DFT results

Crystal & Symmetry & Case & Functional & Remark & Result & experimental value \\
\hline
Laves phase CsBi2 & Fd-3m & - & PBE0 & - & lattice constant a 9.768 Å & a = 9.76 Å (C15 Cu2Mg type) \\
rhombohedral RbClO$_3$ & R3m & - & revPBE+D3 & the highest polar mode's & TO phonon at Γ 896 cm⁻¹ & - \\
rock salt BaTe & Fm$\bar{3}$m & structure relaxed with r2SCAN+rVV10 & r2SCAN with spin-orbit coupling & - & calculated band gap 1.70 eV & - \\
rutile CrO$_2$ & P4$_2$/mnm & - & MS2 & - & net magnetic moment 0.67 μB/atom & saturation moment per atom 0.67 μB (rutile, magnetization) \\
Cu & Fm-3m & - & hybrid DFT (HSE06) & - & lattice constant a 3.632 Å & a = 3.61 Å (fcc, 298 K) \\
CsGdCdSe3 & Cmcm & - & rVV10 & - & lattice constant a 4.342 Å; lattice constant b 15.809 Å; lattice constant c 11.284 Å & a = 4.278, b = 15.832, c = 11.155 Å (153 K, diffraction, on the paper's own axes) \\
Ti$_2$AlC MAX phase & - & - & r2SCANh & - & bulk modulus 152 GPa & bulk modulus 144 GPa (MAX phase) \\
NaCl-type YbTe & - & - & hybrid DFT (HSE06) & - & isotropic shear modulus 26.5 GPa; isotropic Young's modulus 64.6 GPa; isotropic Poisson's ratio 0.217; elastic constant C11 92.6 GPa; elastic constant C12 10.9 GPa; elastic constant C13 10.9 GPa & - \\